Sr3GeO (space group Pnma, no. 62); MN12-SX; index of refraction n for 193 nm light: 1.221; imaginary refractive index (193 nm): 1.288
tetragonal germanium disulfide (space group I-42d, no. 122); PET-MAD-S 1.6 (machine-learned potential); c44: 27.02 GPa; VRH Poisson's ratio: 0.228; polycrystalline P-wave velocity: 3.901 km s⁻¹; transverse sound velocity v_t of the polycrystalline aggregate: 2.317 km s⁻¹; Debye temperature derived from elastic moduli: 263.7 K; vs lab value: GeS2 (amorphous): Debye temperature = 170 K (low-temperature limit)
Pr2ZnSi (space group P4/mmm, no. 123); GGA-PBEsol; formation enthalpy: -0.42 eV/atom
lithium trisilicate (space group Pbcm, no. 57), +0.8% uniaxial strain along [100]; r²SCAN+rVV10; cell volume per atom: 11.8 Å3/atom; vs lab value: unstrained Li2Si3O7 (Pbcm): volume = 11.95 Å³/atom (298 K, diffraction)
LiCd2GaS4 (space group I-4), +1.5% biaxial strain in the (001) plane; GLLB-SC; theoretical direct band gap: 3.383 eV
TlAgMnSnI6 (space group R3, no. 146); optPBE-vdW; net magnetization: 0.50 Bohr magnetons per atom
Cu4NiAl5 (space group P4/mmm); r²SCAN+rVV10; D(E) averaged from about 0.2 eV below to about 0.2 eV above E_F: 0.208 states/eV per atom
PdNi2Zn (space group P4/mmm, no. 123), on the lattice of PdNi2Al; r²SCAN; D(E) averaged from about 0.2 eV below to about 0.2 eV above E_F: 0.666 states/eV per atom; average v_F: 3.843 10⁵ m/s; degree of spin polarisation around E_F: -61.81 %; maximum spin magnetic moment on a single atom: 0.634 Bohr magnetons
ZrTiSnS6 (space group R3, no. 146), +2% biaxial strain in the (0001) plane, other dimensions held; HSE06+D3; theoretical direct band gap: 1.722 eV; ΔE vs. the undeformed cell: 7.737 meV/atom; mean biaxial stress (tension positive): 2.948 GPa
CuCo2CrO4 (space group C2/m, no. 12), +2.4% biaxial strain in the (001) plane; PET-OMat-S (machine-learned potential); ΔE vs. the undeformed cell: 11.12 meV/atom; mean biaxial stress (tension positive): 7.104 GPa
ordered Ge0.75Sn0.25Se0.5Te0.5 (space group P4mm, no. 99), +0.8% uniaxial strain along [110]; HSE; cell volume per atom: 26.4 Å3/atom
Mg5SnS4Te2 (space group P3m1, no. 156); DFT-LDA; conduction-band effective mass: 1.04 m₀
Sr2In2Se5 (space group Ima2); SevenNet-0 (machine-learned potential); bulk modulus B_0: 36 GPa
Ag6BiSbO8 (space group R3, no. 146); r²SCAN; cell volume per atom: 14.6 Å3/atom
Mn2IrO4 (space group P2/m, no. 10); vdW-DF-cx; net magnetization: 1.28 Bohr magnetons per atom
Hf2Sn2C3O (space group R-3m, no. 166), at 15 GPa; PET-OMAD-S (machine-learned potential); bulk modulus B_0: 236 GPa
Mg2Ta2O7 (space group C2/m, no. 12); DD-r²SCANH; energy at which optical absorption first reaches 10 per micrometre: 7.427 eV; reflectance at 589 nm: 7.693 %; index of refraction n for 589 nm light: 1.768; imaginary refractive index (589 nm): 0.000; index of refraction n for 193 nm light: 2.047; imaginary refractive index (193 nm): 0.000
BaAg2GeSe3S (space group Cm, no. 8), +0.75% biaxial strain in the (010) plane; GGA-PBEsol; D(E) averaged from about 0.2 eV below to about 0.2 eV above E_F: 0.010 states/eV per atom; ΔE vs. the undeformed cell: 0.564 meV/atom; mean biaxial stress (tension positive): 0.523 GPa
CO2 (space group Pa-3), at 6 GPa; DFT-LDA; direction-averaged hole mass m_h (harmonic mean): 3.144 m₀
InAl2B2As5 (space group P1, no. 1), P1 order with 63% unlike pairs; HSE; theoretical band gap E_g: 1.23 eV
Hf3SiO8 (space group I-42m, no. 121); GGA-PBEsol; direction-averaged hole mass m_h (harmonic mean): 2.107 m₀
HMnOBr (space group Pmc2_1, no. 26), on the lattice of HMnOCl; evGW@r²SCAN; theoretical band gap E_g: 5.20 eV
Sc5GeSeS4 (space group C2/m, no. 12), +3.6% biaxial strain in the (010) plane; HSE; cell volume per atom: 21.4 Å3/atom
CdIn2HfO6 (space group P-6m2); HSE (remark: doubtful: it includes the strain energy of another functional's geometry); formation enthalpy: -1.86 eV/atom